DFT results

* Hf8C5 (R-3m), +2% biaxial strain in the (0001) plane: DFT (PBEsol) density of states within about 0.4 eV of the Fermi level 0.405 states/eV per atom, energy relative to the unstrained cell 14.21 meV/atom, mean in-plane stress, positive in tension 7.688 GPa
* tin(IV) selenide, nanosheet, +1% equibiaxial in-plane strain: DFT (PBE) mean distance to the nearest neighbour 2.756 Å, height between the outermost atoms 3.168 Å, shortest distance from Sn to its first shell of neighbours 2.756 Å, longest distance from Sn to its first shell of neighbours 2.756 Å
* NbWAl$_{10}$ (No. 149): MACE-MPA-0 (machine-learned potential) shear modulus (Hill average) 79.32 GPa, Young's modulus (Hill average) 200.8 GPa, elastic constant C11 237.7 GPa, elastic constant C12 92.21 GPa, elastic constant C13 85.54 GPa, elastic constant C33 286.4 GPa
* PbZnTe2 (P3m1): rev-vdW-DF2 formation energy -0.26 eV/atom
* Re₂SSe₃ (Cm): DFT (PBE) (remark: doubtful: it includes the strain energy of another functional's geometry) formation energy -0.33 eV/atom
* TaVO5 (P2/m): DFT (PBE) theoretical smallest direct gap 1.455 eV
* SrAl2ZrO6 (I-42m): r2SCAN meta-GGA formation energy -3.30 eV/atom
* Fe$_4$Co (No. 69): SevenNet-0 (machine-learned potential) (remark: doubtful: it relaxed to a cell whose proportions differ from the given one's by over 8%) volume 10.7 Å³/atom
* MoSSe, nanosheet: HSE06@PBE theoretical band gap 2.02 eV
* GeSiCSn (No. 160), +1.2% biaxial strain parallel to (10-10): DFT (PBE) lattice constant a 3.701 Å, lattice constant c 38.56 Å, density 4.991 g/cm³, mean distance to the nearest neighbour 2.186 Å, shortest distance from Si to its first shell of neighbours 1.927 Å, longest distance from Si to its first shell of neighbours 2.443 Å
* Fe$_3$CoPt$_3$Ni$_5$ (No. 25): PW91 theoretical band gap 0.00 eV
* titanium orthosilicate (No. 216), same cell size and shape as ZrSiO$_4$: DFT (PBEsol) (remark: without LO-TO splitting) highest zone-center phonon 876 cm-1
* SrFe$_2$GeO$_6$ (No. 123), under an applied pressure of 2 GPa: HSEsol theoretical band gap 0.00 eV
* gallium(III) nitride (No. 187): MACE-MPA-0 (machine-learned potential) volume 10.1 Å³/atom [observed: GaN (P63mc): volume 11.52 Å³/atom (diffraction)]
* ordered PbS$_{0.8}$Se$_{0.2}$ (No. 71): DFT-LDA formation energy -0.59 eV/atom
* SnPbSi$_6$ (No. 111): GFN1-xTB (tight binding) elastic constant C44 33.16 GPa, Poisson's ratio (Hill average) 0.326, longitudinal speed of sound in a polycrystal 5.212 km/s, transverse speed of sound in a polycrystal 2.651 km/s, elastic Debye temperature 301.7 K